Simulation summary

monoclinic C$_2$P$_2$O$_6$Te$_2$ in C2/c, at 6 GPa / HSE06+D3 / average electron effective mass 0.78 m0
Ba2CaSe3 in P-3m1, on the lattice of Ba2CaS3 / r2SCAN0 / calculated E$_g$ 3.41 eV
ScPS4 in P-1, -2.25% biaxial strain in the (001) plane, other dimensions held / r2SCAN+D3(BJ) / average electron effective mass 0.95 m0
trigonal zinc hexafluorogermanate in P$\bar{3}$1c / DFT-PBEsol / volume 11.7 Å^3/atom
monoclinic RuLa$_2$LiO$_6$ in P2$_1$/c, +2% uniaxial deformation along [100] / DFT-r2SCAN / a-axis lattice constant 5.656 angstrom / length of lattice vector b 5.599 angstrom / cell parameter along the c axis 9.633 angstrom / density 6.484 g/cm³ / mean nearest-neighbor separation 2.058 angstrom / shortest Ru nearest-neighbour distance 1.952 angstrom; vs experimental value: RuLa2LiO6 (P21/c): a = 5.553, b = 5.601 Å (295 K, powder X-ray diffraction, on the paper's own axes)
cubic NbMnBa$_2$O$_6$ in Fm$\bar{3}$m, ferromagnetic configuration / AM05 / density of states N(E) averaged over approximately E$_F$ ± 0.4 eV 0.231 states/eV per atom / spin polarization around the Fermi energy 48.56 % / max. atomic spin moment m$_s$ 3.159 μ_B
ScAl6BP8 in P3m1 / SevenNet-l3i5 (machine-learned potential) / lowest Γ-point phonon frequency excluding acoustic modes (imaginary reported as negative) 21.64 cm^-1
tetragonal Zn$_3$Mn$_2$Hf in P4/mmm / PBEsol+DMFT (remark: not the ground state) / calculated E$_g$ 0.00 eV
Mn4FeNi3 in Pmmm / DFT-PBEsol / longest Ni–neighbour distance in the first coordination sphere 2.909 angstrom
tetragonal Ag$_4$Cu$_4$Ir in I4/mmm / HISS / calculated E$_g$ 0.00 eV
orthorhombic HfK$_2$Cs$_2$Se$_4$ in C222 / DFT-PBEsol (remark: doubtful) / m$_h$* (harmonic average over directions) 4.903 m0
C4H3N3 in Pc / DFT (LDA) (remark: doubtful) / m$_h$* (harmonic average over directions) 6.690 m0
PbNi2Br6 in P-31m / rVV10 / C33 27.99 GPa / C44 1.79 GPa / max. atomic spin moment m$_s$ 1.419 μ_B / ν$_H$ 0.365
bcc niobium, under biaxial strain of -1.6% in the (110) plane / HISS+SOC / calculated E$_g$ 0.00 eV; vs experimental value: unstrained Nb (Im-3m): band gap = 0 eV (a metal, no gap)
Co3Ga in Cmcm, on the lattice of Co3Si / DFT-HSE06 (remark: doubtful: it relaxed to a cell whose proportions differ from the given one's by over 8%) / total magnetic moment per atom 1.29 μB/atom
Pt7Cu in Fm-3m / DFT-r2SCAN / a-axis lattice constant 7.812 angstrom / density 19.91 g/cm³ / mean nearest-neighbor separation 2.762 angstrom; vs experimental value: a = 7.789 Å (diffraction), density = 19.958 g/cm³ (kitagohaite, Ca7Ge type, calculated from X-ray cell)
tetragonal Al$_4$Pt$_3$IrSr$_2$ in P$\bar{4}$m2 / r2SCAN+SOC / density of states N(E) averaged over approximately E$_F$ ± 0.2 eV 0.390 states/eV per atom
gupeiite (triiron silicide) / optB86b-vdW / C12 180.6 GPa / C44 150.1 GPa / max. atomic spin moment m$_s$ 2.468 μ_B / ν$_H$ 0.297; vs experimental value: C12 = 156 GPa (single crystal, 293 K, ultrasonic), C44 = 135 GPa (single crystal, 293 K, ultrasonic), ordered moment = 1.35 μB (DO3 ordered, for Fe, polarized neutron diffraction)
tetragonal Sn$_3$Ge$_3$Se$_5$Te in P4mm, under biaxial strain of +1.6% in the (001) plane / AM05 / E(ε) − E(0) 5.727 meV/atom / average of the two in-plane principal stresses (tension taken as positive) 2.215 GPa
tetragonal RuMoNb$_6$ in I4/mmm, [110]–[001] shear strain: +3.6% / M11-L / density of states N(E) averaged over approximately E$_F$ ± 0.2 eV 0.673 states/eV per atom
ZrPb in Cmcm / DFT-r2SCAN / density of states N(E) averaged over approximately E$_F$ ± 0.2 eV 0.505 states/eV per atom / Fermi velocity averaged over the Fermi surface 3.321 10⁵ m/s
Rb2AgTlF6 in C2/m, +1% uniaxial strain along [100] / DFT-PBEsol / volume 18.0 Å^3/atom
monoclinic PdPtGeSi in Pm / DFT-r2SCAN / E$_{form}$ -0.53 eV atom⁻¹
Na2MgHgF6 in R3 / SevenNet-0 (machine-learned potential) / E$_{form}$ -2.54 eV atom⁻¹